Computed values

ZnSr₂O₂Cl₂ (I4/mmm, no. 139) by r²SCAN -> quadrupole coupling size (Zn) 43.9 MHz, highest NQR line (Zn) 13.2 MHz, field gradient Vzz (O) 5.71 ×10²¹ V/m², field gradient's asymmetry (O) 0.51, quadrupole coupling size (O) 3.54 MHz, highest NQR line (O) 1.01 MHz
Cu₅Sr₂F₁₄ (C2/c, no. 15) by r²SCAN+U -> calculated band gap 2.82 eV
MgBa₂ (P4/mmm, no. 123) by r²SCAN -> plasma frequency 2.57 eV, rms Fermi velocity 3.70 ×10⁵ m/s, resistivity times mean free path 30.4 ×10⁻¹⁶ Ω m², lowest plasma frequency 1.90 eV, highest plasma frequency 2.85 eV, resistivity times mean free path along best axis 24.4 ×10⁻¹⁶ Ω m²
Ho₂PmLi₃Te₆ (C2/m, no. 12) by r²SCAN+rVV10 shifted to the HSE06 gap -> refractive index at long wavelengths 2.78, electronic permittivity 7.73, refractive index at 589 nm 3.19, birefringence at long wavelengths 0.134, birefringence at 589 nm 0.267, onset of direct absorption at 1 per μm 2.74 eV
C₁₂H₉Br₃N₂Zn (P1̄, no. 2) by r²SCAN+rVV10 shifted to the HSE06 gap -> calculated onset above band gap 0.08 eV, onset of direct absorption at 10 per μm 3.03 eV, direct absorption at 589 nm 0.00 per μm, efficiency of an ideal solar cell 0.5 μm thick by direct absorption 6.5 %
ScFr₂F₅ (P4/mmm, no. 123) by r²SCAN -> distance to the next valence band 0.10 eV
ZnIr₅Sc₆ (Immm, no. 71), 193Ir Mössbauer spectrum by r²SCAN -> mean isomer shift against Ir metal 1.38 mm/s
InK₃Cl₄ (Cmmm, no. 65) by r²SCAN+rVV10 -> energy above hull 41 meV/atom, cohesive energy 3.28 eV/atom, density 2.53 g/cm³
Cu₂BiKCl₆ (R3̄, no. 148) by r²SCAN+rVV10 -> volume 27.4 Å³ per atom
PbCs₄Cl₆ (R3̄c, no. 167) by r²SCAN+rVV10 -> gap slope with pressure -64.3 meV/GPa, calculated gap slope with log volume 1.05 eV, calculated least direct gap slope with log volume 0.96 eV, hydrostatic bulk modulus 16.3 GPa; vs experiment: bulk modulus = 13.2 GPa (trigonal phase I, single crystal, 300 K, high-pressure single-crystal X-ray diffraction)
Pd₄La₂GeP₃ (P4mm, no. 99) by r²SCAN -> mean interband ε2 from 800 to 2500 nm 19
NiCo₂ (Immm, no. 71) by r²SCAN with spin–orbit coupling -> orbital moments (spins along c, Co) 0.084 μB, orbital moments (spins along c, Ni) 0.038 μB, orbital moments (spins along b, Co) 0.075 μB, orbital moments (spins along b, Ni) 0.043 μB
SrZnAl3 (I-4m2) by r²SCAN -> resistivity times mean free path along worst axis 40.3 ×10⁻¹⁶ Ω m²
CoLaCa (P3̄m1, no. 164) by r²SCAN -> magnetic moment 0.00 μB per atom
tetragonal HgAg₂I₄ by r²SCAN+rVV10 -> gap slope with pressure -6.8 meV/GPa, calculated gap slope with log volume 0.14 eV, calculated least direct gap slope with log volume 0.14 eV, hydrostatic bulk modulus 19.9 GPa
NaNpCl5 (C2/c) by r²SCAN+U -> nearest neighbours (Np–Cl) 2.56 Å, nearest neighbours (Na–Cl) 2.78 Å